Calculated properties

crystal; space group; case; functional; result; experiment
CsBiP2S6; P21; -; r²SCAN+rVV10; mean atomic volume 26.3 A^3/atom; -
BiAg3S3; No. 161; -; r²SCAN with spin-orbit coupling; valley splitting at the valence band maximum (r2SCAN) 0.000 meV; -
TlY2CoO5; Immm; -; DFT-r2SCAN; calculated E_gap 0.51 eV; -
Re2TiZr; No. 225; -; DFT-r2SCAN; "shear modulus 80 GPa; Young's modulus (Y) 215 GPa"; -
TiFr2Si3O9; No. 176; -; r²SCANh; E_form -2.96 eV atom⁻¹; -
LiReO4 (lithium perrhenate); No. 8; -; DFT-PBE; net magnetic moment μ 0.00 μ_B/atom; -
BiCs3Te3; No. 36; -; DFT-PBE; E_form -0.78 eV atom⁻¹; -
BaLa2O4; Pnma; -; r²SCAN+rVV10; net magnetic moment μ 0.00 μ_B/atom; -
AlZnCsF6; No. 74; -; DFT-r2SCAN; net magnetic moment μ 0.00 μ_B/atom; -
Ba3O2Cl2; No. 62; -; r²SCAN+rVV10; "ρ_calc 4.06 g/cm3; cohesive energy per atom 5.00 eV atom⁻¹"; -
tetragonal CoBa2Si2O7; -; -; DFT-PBEsol; calculated direct band gap 0.80 eV; -
BaZnOSe; P63mc; -; DFT-r2SCAN; B0 56 GPa; -
AlFe3Co2O8; No. 160; -; PBE+U; "largest atomic magnetic moment 3.88 μB; magnetization 1.16 T; lowest energy among non-FM spin configurations, referenced to FM -79 meV per magnetic atom"; CoAl0.5Fe1.5O4 (alloy, spinel, Fd-3m): ordered moment 3.81 μB (for Fe, 295 K, octahedral B site, neutron diffraction)
Tl4GeTe3; No. 140; -; r²SCAN+rVV10; mean atomic volume 30.4 A^3/atom; -
Pb2CsI4Cl; No. 140; -; DFT-HSE06; calculated E_gap 3.35 eV; -
TlCa2Ba; No. 82; -; r²SCAN+rVV10; "ρ_calc 4.43 g/cm3; cohesive energy per atom 2.54 eV atom⁻¹"; -
BaCoON; P31; -; r²SCAN+rVV10; mean atomic volume 16.3 A^3/atom; -
AgBiSe2 (silver bismuth selenide); No. 227; -; DFT-HSE06; calculated direct band gap 1.85 eV; -
Be12Ni2C3; No. 139; -; DFT-r2SCAN; "ρ_calc 3.42 g/cm3; energy above the convex hull of competing phases 34 meV atom⁻¹; cohesive energy per atom 4.83 eV atom⁻¹; Fermi-level density of states 0.08 per eV per atom"; -
VOClF; No. 9; -; r²SCAN+U; net magnetic moment μ 0.00 μ_B/atom; -
Fe2O3; I41/amd; -; r²SCAN+U; E_form -1.60 eV atom⁻¹; Fe2O3 (hematite, R-3c): formation enthalpy -824.4 kJ/mol, or -1.709 eV/atom (298 K)
Co2FeTa; No. 225; -; DFT-r2SCAN; mean atomic volume 13.0 A^3/atom; -
Ir3ThSi2; No. 191; -; DFT-r2SCAN; E_form -0.86 eV atom⁻¹; -
KClO4; Pnma; compare: mixture; PBEsol against the same mixture; PBEsol decomposition energy ΔE_decomp (compound minus competing-phase mixture) -90 meV atom⁻¹; -
Fe2YB2; No. 139; compare: mixture; DFT-PBE; "volume per atom (PBE) 12.29 A^3/atom; energy of formation calculated with the PBE functional -0.452 eV atom⁻¹; PBE maximum on-site magnetic moment 0.68 μB"; -
Cd3HfK2As4; No. 21; -; r²SCAN+rVV10; mean atomic volume 27.1 A^3/atom; -
Sn2La4BrCl3; No. 164; -; DFT-HSE06; calculated E_gap 0.60 eV; -
ZnEuSi; No. 194; -; DFT-r2SCAN; "shear modulus 48.3 GPa; Young's modulus (Y) 114 GPa"; -
cubic LAO; No. 221; -; DFT-r2SCAN; "ρ_calc 6.54 g/cm3; energy above the convex hull of competing phases -67 meV atom⁻¹; cohesive energy per atom 6.82 eV atom⁻¹"; LaAlO3 (pseudocubic perovskite, R-3c): density 6.51 g/cm³ (single crystal, 298 K)
KI (potassium iodide); No. 194; -; DFT-HSE06; calculated E_gap 4.78 eV; KI (rocksalt, Fm-3m): band gap 6.0 eV
Ca2MgSi2O7 (dicalcium magnesium disilicate); No. 14; -; DFT-HSE06; calculated E_gap 6.43 eV; Ca2MgSi2O7 (P-421m): optical gap 7.0 eV (roughly, between 10 K and room temperature, from the excitation spectra of Eu²⁺)
RuCaSiO5; No. 15; -; DFT-r2SCAN; E_form -2.46 eV atom⁻¹; -